| crystal | symmetry | theory | result | experimental value |
|---|---|---|---|---|
| cubic Rh2InAl | Fm-3m | r2SCAN | volume 15 Å³ per atom | - |
| cubic PaScOs2 | Fm-3m | PBEsol, at 300 K with vibrations | volume at 300 K with vibrations by PBEsol 18.33 Å³ per atom | - |
| Nd3Te4 | I4/mmm | r2SCAN | density 6.19 g/cm³; states at Fermi level 0.305 per eV per atom | Nd3Te4 (cubic, I-43d): density 7.41 g/cm³ (theoretical density) |
| orthorhombic CaCuGa | Pnma | r2SCAN+rVV10 | share of sunlight that a flat surface absorbs 36 %; plasmonic quality −ε1/ε2 at 633 nm 0.25; reflectance at 633 nm 57 %; transmittance of daylight through a film 10 nm thick 26 %; contrast of the reflectance between polarisations at 633 nm 12 points; mean ε2 of the transitions between bands from 800 to 2500 nm 36.0 | - |
| rhombohedral BaOsCl6 | R-3m | r2SCAN+rVV10 | magnetic moment 0.0 μB per atom | - |
| Ag2GeS3 | Cmc21 | r2SCAN | electronic permittivity by r2SCAN 7.23 | - |
| tetragonal LiNiO2 | I4_1/amd | PBEsol, harmonic | lowest optical phonon at Γ (negative if imaginary) by PBEsol 171 cm⁻¹; highest phonon at Γ without the LO shift by PBEsol 572 cm⁻¹; lowest phonon among the waves that double the cell (negative if imaginary) by PBEsol 140 cm⁻¹; most imaginary phonon (negative, or 0 if there is none) by PBEsol 0 cm⁻¹; top of the phonon spectrum by PBEsol 590 cm⁻¹; mean phonon frequency by PBEsol 371 cm⁻¹ | LiNiO2 (R-3m): highest zone-centre phonon 545 cm⁻¹ (powder, Raman scattering) |
| tetragonal BaRuP | P4/nmm | optB86b-vdW | calculated band gap 0.0 eV | - |
| rhombohedral Li2Cu3Al | R-3m | r2SCAN | volume 14 Å³ per atom | - |
| Li3Y2IrI4 | R-3m | r2SCAN+rVV10 | volume 27 Å³ per atom | - |
| tetragonal Ca2Ti2CP2 | I4/mmm | a learned potential, which relaxed it where DFT didn't | volume, as a learned potential alone relaxes it 17.79 Å³ per atom; formation energy, as a learned potential alone relaxes it -0.976 eV per atom; energy above rivals, as a learned potential alone relaxes it 175 meV per atom | - |
| hexagonal LuAlSi | P-6m2 | r2SCAN | density 6.78 g/cm³; energy above competing phases 89 meV/atom; cohesive energy 4.73 eV/atom; states at Fermi level 0.15 per eV per atom | - |